crystal, space group, measured, method, result
Ba2CdTeO6, R-3, "Ba2CdTeO6 (I4/m): band gap = 3.3 eV (powder, diffuse reflectance)", PBE, theoretical direct band gap 1.22 eV
Na3Li, R-3m, -, r2SCAN, theoretical density 0.94 g/cm^3; formation energy ΔEcp relative to the most competing phases 31 meV/atom; cohesive energy per atom 1.17 eV atom⁻¹; electronic DOS g(EF) 0.47 per eV per atom